DFT results

Compound & Space group & System & Theory & Remark & Result & observed \\
\hline
B2 CoTi & Pm-3m & (110) surface, 12.7 Å film & GGA-PBE & - & workfunction 4.1 eV & - \\
Bi4Sb2Te9 & No. 12 & - & PET-OMat-S+D3(BJ) (machine-learned potential) & - & lowest optical phonon frequency at Γ (imaginary shown as negative) 32.97 cm⁻¹ & - \\
Zn4BeSe5 & No. 119 & (100)-oriented surface, 7.9 Å film & GGA-PBE & - & computed direct gap Eg,dir 1.999 eV & - \\
FeScGe & No. 157 & Mo dopant on a Fe site (Mo_Fe), 1 in 9 & GGA-PBE & - & lattice parameter a 6.578 Å; cell length c 3.927 Å; avg. dopant–NN distance (6 neighbors) 2.637 Å; volumetric strain based on volume per atom 1.686 % & - \\
Sr2TiNbO6 & P4/mmm & - & PBEsol+U & - & density of states within about 0.4 eV of the Fermi energy 0.197 states/eV per atom & - \\
Ni3In2Sb2 & C2/m & (001) surface, 15.4 Å film & r²SCAN & doubtful: it includes the strain energy of another functional's geometry & surface energy per unit area 1.0 J/m² & - \\
SnGe2N4 & P21/m & - & r²SCAN & - & polycrystalline longitudinal elastic wave velocity vl 6.747 km s⁻¹; transverse sound velocity vt of the polycrystalline aggregate 3.311 km s⁻¹; Debye temperature derived from elastic moduli 462.6 K & - \\
cotunnite-type BaI2 & - & (001)-oriented surface, 10.8 Å film & GGA-PBE & - & average distance from each atom to its closest neighbor 3.485 Å; extent of the slab's atomic coordinates along the surface normal 10.81 Å; separation of the closest pair of atoms 3.484 Å & - \\
rock-salt HfC & No. 225 & (001)-oriented surface, 18.6 Å film & GGA-PBE & - & average distance from each atom to its closest neighbor 2.285 Å; extent of the slab's atomic coordinates along the surface normal 16.28 Å; separation of the closest pair of atoms 2.218 Å & - \\
InAlSbBi & No. 160 & (11-20)-oriented surface, 9.2 Å film & GGA-PBE & - & electron affinity (EA) 3.9 eV & - \\
K4Sb3 & Cmcm & - & PET-MAD-S 1.6 (machine-learned potential) & - & formation energy per atom -0.6 eV/atom & - \\
InSc3Y3N7 & No. 160 & Pb dopant on a Sc site (Pb_Sc) (site 2 of 3), 1 in 9 & GGA-PBEsol & - & lattice parameter a 3.332 Å; cell length c 56.20 Å; avg. dopant–NN distance (6 neighbors) 2.446 Å; volumetric strain based on volume per atom 1.575 % & - \\
alpha-BeO & - & (10-10)-oriented surface, 4.7 Å film & PBE0@PBE & - & computed VBM–CBM gap 7.8 eV & bulk BeO (P63mc): band gap = 10.6 eV \\
PbSb2O6-type CaSb2O6 & P-31m & (11-20) surface, 5.3 Å film & GGA-PBEsol & - & ionization potential (IP) 7.3 eV & - \\
Ga3Al5Sb3As5 & Cm & - & PET-OMat-S+D3(BJ) (machine-learned potential) & - & polycrystalline longitudinal elastic wave velocity vl 4.912 km s⁻¹; transverse sound velocity vt of the polycrystalline aggregate 2.772 km s⁻¹; Debye temperature derived from elastic moduli 313.6 K & - \\
orthorhombic perovskite HfSrO3 & No. 62 & (100)-oriented surface, 5.8 Å film & r²SCAN+D3(BJ)-ATM & - & computed direct gap Eg,dir 3.752 eV & HfSrO3 (Pnma): band gap = 6.1 eV (film, spectroscopic ellipsometry) \\